{"formula": "Au3Sm3Sb4", "sg": "No. 220", "xc": "HSE", "remark": "4f levels left out", "theoretical smallest direct gap [eV]": 1.08, "theoretical band-gap energy (incl. SOC) [eV]": 0.81}
{"formula": "WLa6O12 (0001)", "sg": "No. 148", "xc": "r2SCAN+rVV10", "semilocal electron affinity χ = E_vac − EC [eV]": 2.23, "semilocal ionisation potential IP = E_vac − EV [eV]": 5.78}
{"formula": "orthorhombic zinc tin nitride", "sg": "No. 33", "xc": "r²SCAN", "incompressibility [GPa]": 151}
{"formula": "Ba3Sc(BO3)3", "sg": "R-3", "xc": "r²SCAN", "theoretical E_gap [eV]": 5.00}
{"formula": "ZnCu2Gd3Sb4", "sg": "No. 122", "xc": "r²SCAN", "atomic volume [Å³ per atom]": 22.7}
{"formula": "Al6Co5Li", "sg": "No. 65", "xc": "r²SCAN", "G [GPa]": 109, "tensile modulus [GPa]": 264}
{"formula": "Hg2CdTe2Se", "sg": "Cmc21", "xc": "r²SCAN", "minimum site-exchange energy of two unlike atoms [eV]": 0.06}
{"formula": "SnSc2Se4", "sg": "No. 227", "xc": "r2SCAN+rVV10", "total magnetic moment per atom [Bohr magnetons per atom]": 0.00}
{"formula": "Ag2Ga2SeS3", "sg": "C2", "xc": "r2SCAN+rVV10", "incompressibility [GPa]": 67}
{"formula": "Cd2HgMgTe4", "sg": "No. 121", "xc": "r2SCANh", "theoretical smallest direct gap [eV]": 1.67, "ρ_calc [g cm⁻³]": 5.72, "decomposition energy ΔEd (compound minus competing phases) [meV atom⁻¹]": 6}
{"formula": "Ba24Cr7O48S", "sg": "No. 8", "xc": "r²SCAN", "G [GPa]": 15, "tensile modulus [GPa]": 40}
{"formula": "lanthanum lutetium oxide", "sg": "No. 62", "case": "ion: Cu, by: interstitial, directions: 1", "xc": "r2SCAN (on a learned potential's structures, which DFT didn't relax again where its forces were small, with any size correction from that potential's own relaxations)", "diffusion barrier of interstitial copper along the most favourable path [eV]": 0.389}
{"formula": "Mo8TiCu15O32", "sg": "No. 1", "xc": "r²SCAN", "atomic volume [Å³ per atom]": 13.6}
{"formula": "α-strontium metasilicate", "sg": "No. 15", "xc": "r²SCAN", "atomic volume [Å³ per atom]": 14.9, "experiment": "volume 14.92 Å³/atom (293 K, diffraction)"}
{"formula": "Ga3Pt4Y2 (021)", "sg": "No. 64", "xc": "r²SCAN", "work function Φ [eV]": 4.42}
{"formula": "Sn4Ca4Ba3", "sg": "No. 71", "xc": "r2SCAN+rVV10", "total magnetic moment per atom [Bohr magnetons per atom]": 0.00}